DFT results

In₂BAs₃ in P3m1, No. 156, under uniaxial strain of -1% in the [0001] direction
functional: MACE-MPA-0 (machine-learned potential)
V/N: 24 A^3/atom

Ga₅P₂As₂Sb in R3m, No. 160
functional: LAK
hole eff. mass (directional harmonic avg.): 0.200 m_0

2H-tungsten(IV) selenide in P6₃/mmc, No. 194
functional: optB88-vdW
V/N: 22 A^3/atom
experiment: volume = 20.26 Å³/atom (diffraction)

ordered VS₁.₅Se₀.₅ in P3̄m1, No. 164
functional: LDA
remark: doubtful: it includes the strain energy of another functional's geometry
ΔH_f: -1.1 eV per atom